Calculated properties

According to GGA-PBE, Cr5Pd15C in P4/mmm has a cell volume per atom of 14.8 Å3/atom.

At the MACE-MPA-0 (machine-learned potential) level, AlIn2Ga3As6 in Cm (sheared by +2.4% between the [001] and [010] axes) shows an E_strained − E_unstrained of 1.424 meV per atom and a shear stress σ_s of 0.741 GPa.

According to r²SCAN, IrRhAl2 in P4/mmm (+2% biaxial strain in the (001) plane, other dimensions held) has a mean nearest-neighbour distance of 2.616 angstrom, a shortest Ir–neighbor distance in the first coordination shell of 2.629 angstrom and a longest Ir–X distance (X = first-shell neighbor) of 2.629 angstrom.

According to PET-OMat-S+D3(BJ) (machine-learned potential), Ga4Se3S in P3m1 (-2% biaxial strain in the (0001) plane) has an E_strained − E_unstrained of 7.600 meV per atom and a mean in-plane stress (negative in compression) of -2.680 GPa.

At the GGA-PBE level, LuNi4Sn in F-43m (biaxial ε_∥ = +1.5%, (001) plane) shows a cell volume per atom of 14.5 Å3/atom. In the lab, unstrained LuNi4Sn (F-43m) shows a volume of 14.18 Å³/atom (diffraction).

According to PET-MAD-S 1.6 (machine-learned potential), HfZrN2 in P-6m2 (uniaxially strained by -2% along [0001]) has a cell volume per atom of 11.6 Å3/atom.

According to GGA-PBE, olivine LiMnPO4 has an a of 10.54 angstrom, a lattice constant b of 6.152 angstrom, a c of 4.776 angstrom, a volumetric mass density of 3.366 g/cc, a mean nearest-neighbour distance of 1.720 angstrom and a shortest P–neighbor distance in the first coordination shell of 1.538 angstrom. Experimentally, it has a = 10.46, b = 6.1, c = 4.744 Å (diffraction, on the paper's own axes) and a density of 3.5 g/cm³ (lithiophilite).

At the GGA-PBE level, HfNbO4 in Pmmn (biaxial ε_∥ = +1.5%, (001) plane) shows a cell volume per atom of 11.4 Å3/atom.

At the revTPSS level, SnWO5 in I4mm shows a cell volume per atom of 19.1 Å3/atom.

According to PET-MAD-S 1.6 (machine-learned potential), RuSi2 in Fm-3m (on the lattice of NiSi2) has a stiffness matrix element C11 of 349.2 GPa, a stiffness matrix element C12 of 311.1 GPa and a stiffness matrix element C44 of -11.95 GPa.

At the PET-OMat-S (machine-learned potential) level, Sn3Si in P3m1 (uniaxially strained by -0.75% along [0001]) shows a cell volume per atom of 32.1 Å3/atom.

According to LDA (VWN), NiSbTe4 in P2/m (+1.6% biaxial strain in the (010) plane, other dimensions held) has a density of states N(E) averaged over approximately E_F ± 0.2 eV of 0.599 states/eV per atom.